1. CoPb2 (I4/mcm): PBEsol (remark: without LO-TO splitting) top optical phonon 160 cm⁻¹
2. nitrogen (N) (C222$_1$, No. 20), 3 GPa: optB88-vdW (remark: without LO-TO splitting) top optical phonon 2436 cm⁻¹ [expt.: N2 (Pa-3) at ambient pressure: highest zone-centre phonon 2328 cm⁻¹ (Raman)]
3. KPtO$_6$I (P312, No. 149), -0.75% biaxial strain parallel to (11$\bar{2}$0): MACE-MPA-0+D3(BJ) (machine-learned potential) energy relative to the unstrained cell 0.527 meV/atom, mean in-plane stress, positive in tension -0.743 GPa
4. Ba$_6$PtAg (Amm2, No. 38): r2SCAN density of states within about 0.2 eV of the Fermi level 1.033 states/eV per atom